{"compound": "PbGe4SiN8", "space_group": "C2/m", "method": "DFT-PBE", "density [g/cm³]": 6.957, "average nearest-neighbor distance ⟨dNN⟩ [Å]": 1.957, "lattice parameter a [Å]": 10.33, "lattice constant b [Å]": 5.936, "unit-cell edge length c [Å]": 6.047, "β (conventional cell) [°]": 124.8}
{"compound": "RuSi2", "space_group": "Fm-3m", "method": "DFT-PBEsol", "density [g/cm³]": 5.858, "average nearest-neighbor distance ⟨dNN⟩ [Å]": 2.437, "lattice parameter a [Å]": 5.628, "mean bond length between the Ru site and its 8 nearest neighbours [Å]": 2.437}
{"compound": "Tl3PBr6", "space_group": "Fm-3m", "method": "DFT-PBE", "density [g/cm³]": 5.182, "average nearest-neighbor distance ⟨dNN⟩ [Å]": 2.912, "lattice parameter a [Å]": 11.29, "first-shell ⟨d⟩ at the Tl site [Å]": 3.813}
{"compound": "ZrNbSi2O8", "space_group": "I-4m2", "method": "DFT-PBE", "density [g/cm³]": 4.622, "average nearest-neighbor distance ⟨dNN⟩ [Å]": 1.724, "lattice parameter a [Å]": 6.661, "unit-cell edge length c [Å]": 5.964, "mean bond length between the Nb site and its 8 nearest neighbours [Å]": 2.182}
{"compound": "arsenic (As)", "space_group": "Pm-3m", "method": "DFT-PBE", "density [g/cm³]": 6.108, "average nearest-neighbor distance ⟨dNN⟩ [Å]": 2.731, "lattice parameter a [Å]": 2.731, "mean bond length between the As site and its 6 nearest neighbours [Å]": 2.731, "measured": "As (grey, R-3m): density 5.73 g/cm³ (293 K)"}
{"compound": "CuKF2", "space_group": "P4/mmm", "method": "DFT-PBE", "density [g/cm³]": 3.707, "average nearest-neighbor distance ⟨dNN⟩ [Å]": 2.477, "lattice parameter a [Å]": 3.566, "unit-cell edge length c [Å]": 4.954, "mean bond length between the K site and its 2 nearest neighbours [Å]": 2.477}
{"compound": "Ta4TiNbC2N4", "space_group": "P3m1", "method": "DFT-PBE", "density [g/cm³]": 11.87, "average nearest-neighbor distance ⟨dNN⟩ [Å]": 2.218, "lattice parameter a [Å]": 2.984, "unit-cell edge length c [Å]": 17.14, "mean bond length between the Ti site and its 6 nearest neighbours [Å]": 2.225}
{"compound": "NiMoTi2", "space_group": "Fm-3m", "method": "DFT-PBEsol", "density [g/cm³]": 7.405, "average nearest-neighbor distance ⟨dNN⟩ [Å]": 2.632, "lattice parameter a [Å]": 6.078, "mean bond length between the Ni site and its 8 nearest neighbours [Å]": 2.632}
{"compound": "beta-quartz germania", "method": "DFT-PBE", "density [g/cm³]": 3.441, "lattice parameter a [Å]": 5.426, "unit-cell edge length c [Å]": 5.941, "measured": "GeO2 (α): density 6.239 g/cm³"}
{"compound": "ZrSSe", "space_group": "P3m1", "method": "PBE+D3(BJ)", "density [g/cm³]": 4.855, "average nearest-neighbor distance ⟨dNN⟩ [Å]": 2.607, "lattice parameter a [Å]": 3.684, "unit-cell edge length c [Å]": 29.42, "mean bond length between the Zr site and its 6 nearest neighbours [Å]": 2.621}
{"compound": "zinc telluride (ZnTe)", "space_group": "P6_422", "method": "DFT-PBE", "density [g/cm³]": 6.016, "average nearest-neighbor distance ⟨dNN⟩ [Å]": 2.715, "lattice parameter a [Å]": 4.346, "unit-cell edge length c [Å]": 9.767, "shortest Zn–X distance (X any atom) [Å]": 2.715, "measured": "ZnTe (F-43m): density 5.64 g/cm³ (300 K)"}
{"compound": "SiO2", "space_group": "Ima2", "system": "+1% biaxial strain in the (001) plane", "method": "DFT-PBEsol", "density [g/cm³]": 1.796, "average nearest-neighbor distance ⟨dNN⟩ [Å]": 1.628, "min. Si–1NN distance [Å]": 1.623, "first-shell Si bond distance (max.) [Å]": 1.637, "(001) out-of-plane strain [%]": 0.278, "measured": "unstrained SiO2 (amorphous, fused quartz glass): density 2.2 g/cm³ (293 K)"}
{"compound": "Hf3Co3Ge2Si", "space_group": "P-6", "method": "DFT-PBEsol", "density [g/cm³]": 11.24, "average nearest-neighbor distance ⟨dNN⟩ [Å]": 2.495, "lattice parameter a [Å]": 6.274, "unit-cell edge length c [Å]": 3.838, "mean bond length between the Hf site and its 15 nearest neighbours [Å]": 2.937}
{"compound": "B6N5Sb", "space_group": "Amm2", "method": "PBE+D3(BJ)", "density [g/cm³]": 3.412, "average nearest-neighbor distance ⟨dNN⟩ [Å]": 1.509, "lattice parameter a [Å]": 6.469, "lattice constant b [Å]": 2.641, "unit-cell edge length c [Å]": 14.62, "mean bond length between the Sb site and its 3 nearest neighbours [Å]": 1.976}
{"compound": "MnCo6O8", "space_group": "R-3m", "method": "DFT-PBE", "density [g/cm³]": 6.029, "average nearest-neighbor distance ⟨dNN⟩ [Å]": 2.005, "lattice parameter a [Å]": 5.832, "unit-cell edge length c [Å]": 15.05, "mean bond length between the Co site and its 6 nearest neighbours [Å]": 2.104}
{"compound": "zincblende scandium nitride", "space_group": "F-43m", "method": "DFT-PBE", "density [g/cm³]": 3.354, "average nearest-neighbor distance ⟨dNN⟩ [Å]": 2.116, "lattice parameter a [Å]": 4.888, "mean bond length between the Sc site and its 4 nearest neighbours [Å]": 2.116, "measured": "ScN (cubic, Fm-3m): density 4.21 g/cm³ (theoretical density)"}
{"compound": "indium niobate (InNbO4)", "space_group": "Cmmm", "method": "DFT (r2SCAN)", "density [g/cm³]": 6.086, "average nearest-neighbor distance ⟨dNN⟩ [Å]": 2.005, "lattice parameter a [Å]": 6.753, "lattice constant b [Å]": 6.974, "unit-cell edge length c [Å]": 3.148, "mean bond length between the Nb site and its 6 nearest neighbours [Å]": 1.999}
{"compound": "PtIn", "space_group": "Pm-3m", "method": "DFT-PBEsol", "density [g/cm³]": 14.75, "average nearest-neighbor distance ⟨dNN⟩ [Å]": 2.830, "lattice parameter a [Å]": 3.268, "mean bond length between the Pt site and its 8 nearest neighbours [Å]": 2.830}
{"compound": "cubic perovskite KMgF3", "space_group": "Pm-3m", "system": "+3.6% biaxial strain in the (001) plane", "method": "DFT-PBE", "density [g/cm³]": 2.871, "average nearest-neighbor distance ⟨dNN⟩ [Å]": 2.208, "min. Mg–1NN distance [Å]": 1.982, "first-shell Mg bond distance (max.) [Å]": 2.096, "(001) out-of-plane strain [%]": -2.040, "measured": "unstrained KMgF3 (perovskite, Pm-3m): density 3.15 g/cm³ (single crystal, 293 K, bulk density)"}
{"compound": "ZnHgSe2", "space_group": "P6_3mc", "method": "DFT (r2SCAN)", "density [g/cm³]": 6.779, "average nearest-neighbor distance ⟨dNN⟩ [Å]": 2.509, "lattice parameter a [Å]": 4.169, "unit-cell edge length c [Å]": 13.80, "mean bond length between the Se site and its 4 nearest neighbours [Å]": 2.569}
{"compound": "V2MnSi", "space_group": "Fm-3m", "method": "DFT-PBEsol", "density [g/cm³]": 6.371, "average nearest-neighbor distance ⟨dNN⟩ [Å]": 2.501, "lattice parameter a [Å]": 5.777, "mean bond length between the V site and its 8 nearest neighbours [Å]": 2.501}
{"compound": "rock-salt CdS", "space_group": "Fm-3m", "method": "DFT-PBE", "density [g/cm³]": 5.759, "average nearest-neighbor distance ⟨dNN⟩ [Å]": 2.751, "lattice parameter a [Å]": 5.503, "shortest Cd–X distance (X any atom) [Å]": 2.751, "measured": "a = 5.464 Å (powder); CdS (P63mc): density 4.87 g/cm³"}
{"compound": "Pt2Pd3Fe5", "space_group": "R-3m", "method": "DFT-PBE", "density [g/cm³]": 11.52, "average nearest-neighbor distance ⟨dNN⟩ [Å]": 2.570, "lattice parameter a [Å]": 4.318, "unit-cell edge length c [Å]": 26.48, "first-shell ⟨d⟩ at the Pd site [Å]": 2.780}
{"compound": "Ga3In2Sb5", "space_group": "R3m", "method": "DFT-PBEsol", "density [g/cm³]": 5.612, "average nearest-neighbor distance ⟨dNN⟩ [Å]": 2.682, "lattice parameter a [Å]": 4.439, "mean bond length between the Ga site and its 4 nearest neighbours [Å]": 2.682}